cubic hafnium silicate [No. 216] by DFT (PBEsol) -> lowest Γ-point phonon frequency excluding acoustic modes (imaginary reported as negative) 49.35 cm-1
monoclinic In<sub>2</sub>Ag<sub>2</sub>Au<sub>3</sub>Si<sub>3</sub> [No. 6] by WC -> electronic density of states near the Fermi level (within about 0.2 eV) 0.343 states/eV per atom
tetragonal SnTi<sub>2</sub>Sr<sub>3</sub>O<sub>9</sub> [No. 123] by HSE06 hybrid DFT -> calculated smallest direct gap 3.674 eV
trigonal NbTaCN [No. 156] by PET-OMat-S (machine-learned potential) -> ΔE<sub>f</sub> -0.76 eV/atom
monoclinic SnHfS<sub>4</sub> [No. 10] by r2SCAN+rVV10 -> ΔE<sub>f</sub> -1.18 eV/atom
rhombohedral Ti<sub>3</sub>C<sub>2</sub> [No. 160] by LAK -> volume 12.5 Å3/atom
trigonal LiSbTe<sub>2</sub> [No. 164], -1% uniaxial deformation along [0001] by HSE06@PBE -> calculated bandgap 0.92 eV
HfZrSe4 [P21/m] by HSE06@PBE -> calculated smallest direct gap 1.551 eV
Mg2ScPO2 [I4/mmm] by DFT-LDA -> electronic density of states near the Fermi level (within about 0.2 eV) 0.020 states/eV per atom
AlN [P63/mmc] by r2SCAN meta-GGA -> calculated smallest direct gap 3.120 eV [experiment: AlN (F-43m): smallest direct gap = 5.93 eV (film, spectroscopic ellipsometry)]
trigonal AlGa<sub>2</sub>PAs<sub>2</sub> [No. 156], under biaxial strain of -1% in the (0001) plane by GFN1-xTB (tight binding) -> E(ε) − E(0) 1.752 meV atom⁻¹, mean in-plane normal stress in the tension-positive convention -1.328 GPa
triclinic ZrHf<sub>3</sub>O<sub>8</sub> [No. 1] by DFT (PBEsol) -> ΔE<sub>f</sub> -3.66 eV/atom